Calculated properties

[GW (G₀W₀@PBE)] Na₂HgSiS₃Se (Cm, No. 8): calculated band gap Eg = 2.27 eV
[evGW@r2SCAN] LaY₂O₄I (P4/mmm, No. 123), cell parameters taken from LaBi₂O₄I: calculated band gap Eg = 3.75 eV
[HSE06] Cr₃Au (Pm3̄n, No. 223): calculated band gap Eg = 0.00 eV
[BEEF-vdW] Pt₃Ni₅ (I4̄m2, No. 119), cell parameters taken from Pt₃Pd₅: calculated band gap Eg = 0.00 eV
[evGW0@r2SCAN] Sc₂Si₄O₁₁ (P1̄, No. 2): calculated band gap Eg = 7.57 eV
[PBEsol] Fe₃N₈ (R3̄m, No. 166), 120° spin configuration: calculated band gap Eg = 0.00 eV
[HSE06+D3(BJ)] PAt₃ (R3̄, No. 148), ε_biax = +0.75% in the (0001) plane: calculated band gap Eg = 2.19 eV
[WC] TiTaNiGe₅ (P4/mmm, No. 123): calculated band gap Eg = 0.00 eV
[GW (G₀W₀@PBEsol)] In2Al3PAs4 (Imm2): calculated band gap Eg = 1.76 eV
[r2SCAN+D3(BJ)] Y3Pd2In3 (P-62m): calculated band gap Eg = 0.00 eV
[N12] CdSn₃Se₄ (R3̄m, No. 166): calculated band gap Eg = 0.00 eV
[PBEsol] MgIn₂SeSTe₂ (Cm, No. 8): calculated band gap Eg = 0.39 eV
[HSE06] Fe₁₃Ge₃ (Pm3̄m, No. 221), uniaxial strain ε = -3% along [111]: calculated band gap Eg = 0.00 eV
[HSE06+D3(BJ)] H₂CdF₄ (C2/m, No. 12): calculated band gap Eg = 6.54 eV
[PBEsol] W2CoNi2Si4 (P3m1): calculated band gap Eg = 0.00 eV
[r²SCAN] Co₂ScO₆ (P3̄1m, No. 162), cell parameters taken from Co₂BiO₆: calculated band gap Eg = 0.00 eV
[HSE06] ZnLi₂SiTe₄ (I4̄2m, No. 121): calculated band gap Eg = 1.80 eV
[HSE06] ordered Mg₀.₂Cd₀.₄Zn₀.₄O (P1, No. 1), ε_biax = -3% in the (001) plane: calculated band gap Eg = 1.91 eV
[LC-ωPBE] Cu₂SiSe₃ (Cc, No. 9): calculated band gap Eg = 6.21 eV
[vdW-DF3-opt2] Ba₂TcSe₄ (I4/mmm, No. 139), ε_biax = +2.4% in the (100) plane: calculated band gap Eg = 0.00 eV
[LDA] SiPtGe (Pnma, No. 62), cell parameters taken from SiCoGe: calculated band gap Eg = 0.00 eV
[r²SCAN] RbTlAg2Te2 (P-3m1), P-3m1 order with 25% unlike pairs: calculated band gap Eg = 0.71 eV
[HSE06] Sr₃Al₃Si₂SbO₁₄ (P321, No. 150), ε_biax = -0.75% in the (0001) plane: calculated band gap Eg = 6.06 eV
[r2SCANh] InS (indium monosulfide) (Pnnm, No. 58), shear strain of +1.12% between the [010] and [100] directions: calculated band gap Eg = 2.30 eV; vs expt.: unstrained InS (Pnnm): band gap 1.9 eV (single crystal, 300 K, optical measurements)
[HSE06] Pb₄Sb₂S (I4/mmm, No. 139): calculated band gap Eg = 0.00 eV
[B3LYP] CdHgS2 (Pna21): calculated band gap Eg = 1.55 eV
[SOGGA11] WCoNi2Si5 (Imm2): calculated band gap Eg = 0.00 eV
[PBEsol] Nb₅W₂ (I4/mmm, No. 139): calculated band gap Eg = 0.00 eV
[r²SCAN] Ca₂FeCuO₄ (C2/m, No. 12), at p = 4.5 GPa (remark: doubtful: the gap is so narrow that the bands may be crossed or inverted): calculated band gap Eg = 0.05 eV
[PBEsol] Ir₂GeB₂ (I4/mmm, No. 139): calculated band gap Eg = 0.00 eV
[r2SCANh] BiSF (P3m1, No. 156): calculated band gap Eg = 2.23 eV
[PBEsol] S (sulphur) (P3₂21, No. 154): calculated band gap Eg = 1.87 eV; vs expt.: S (Fddd): band gap 2.65 eV (direct)